{"compound": "ZnAs", "space_group": "Pbca", "system": "+2.4% uniaxial strain along [010]", "method": "DFT (PBE)", "unit-cell edge length a [angstrom]": 5.689, "lattice parameter b [angstrom]": 7.500, "cell parameter along the c axis [angstrom]": 7.606, "crystallographic density Dx [g/cc]": 5.743, "avg. NN distance rNN [angstrom]": 2.494, "distance from arsenic to the closest atom in its first coordination shell [angstrom]": 2.465, "measured": "ZnAs (Pbca): a = 5.677, b = 7.28, c = 7.559 Å (X-ray diffraction, on the paper's own axes)"}
{"compound": "orthorhombic GeSi2N4", "space_group": "#74", "system": "+1.6% equibiaxial strain in (001)", "method": "DFT (PBE)", "unit-cell edge length a [angstrom]": 5.713, "lattice parameter b [angstrom]": 5.733, "cell parameter along the c axis [angstrom]": 7.876, "crystallographic density Dx [g/cc]": 4.759, "avg. NN distance rNN [angstrom]": 1.847, "distance from silicon to the closest atom in its first coordination shell [angstrom]": 1.800}
{"compound": "hexagonal CrMn3O8", "space_group": "#186", "method": "PBE+U", "unit-cell edge length a [angstrom]": 5.776, "cell parameter along the c axis [angstrom]": 8.881}
{"compound": "Ga3AlO6", "space_group": "Cm", "system": "-2.4% uniaxial strain along [010]", "method": "DFT (PBE)", "unit-cell edge length a [angstrom]": 12.54, "lattice parameter b [angstrom]": 2.983, "cell parameter along the c axis [angstrom]": 5.821, "crystallographic density Dx [g/cc]": 5.204, "avg. NN distance rNN [angstrom]": 1.848, "distance from aluminum to the closest atom in its first coordination shell [angstrom]": 1.785}